{"formula": "hexagonal MoNb4N5", "sg": "P-6m2", "xc": "WC", "mean atomic volume [Å^3/atom]": 10.6}
{"formula": "Al7PAs5Sb", "sg": "R3m", "xc": "DFT (PBEsol)", "mean atomic volume [Å^3/atom]": 23.3}
{"formula": "trigonal V2TiSiC4", "sg": "P3m1", "case": "uniaxial [0001] strain of +2.25%", "xc": "MS-PBEl", "mean atomic volume [Å^3/atom]": 11.8}
{"formula": "Mn3ZnO4", "sg": "P-43m", "xc": "hybrid DFT (HSE06)", "remark": "not the ground state", "mean atomic volume [Å^3/atom]": 13.2}
{"formula": "rhombohedral Hg7Se6Te", "sg": "R3m", "xc": "DFT (r2SCAN)", "mean atomic volume [Å^3/atom]": 30.4}
{"formula": "rhombohedral ordered ScSe0.5S0.5", "sg": "R-3m", "xc": "hybrid DFT (HSE06)", "mean atomic volume [Å^3/atom]": 18.8}
{"formula": "rhombohedral YTlSTe", "sg": "R3m", "xc": "DFT (r2SCAN)", "mean atomic volume [Å^3/atom]": 30.9}
{"formula": "orthorhombic VNi3", "sg": "Fmmm", "xc": "DFT-LDA", "mean atomic volume [Å^3/atom]": 10.5, "measured": "VNi3 (I4/mmm): volume 11.14 Å³/atom (diffraction)"}
{"formula": "cubic AuCuZnAl", "sg": "F-43m", "xc": "DFT (r2SCAN)", "mean atomic volume [Å^3/atom]": 14.3}
{"formula": "cubic Ag3VSe4", "sg": "P-43m", "xc": "DFT (PBEsol)", "mean atomic volume [Å^3/atom]": 27.5}
{"formula": "trigonal InGa3P3Sb", "sg": "P3m1", "case": "at 2 GPa", "xc": "DFT (r2SCAN)", "mean atomic volume [Å^3/atom]": 23.1}
{"formula": "tetragonal Y3IrNi2", "sg": "P4/mmm", "xc": "DFT (PBEsol)", "mean atomic volume [Å^3/atom]": 18.8}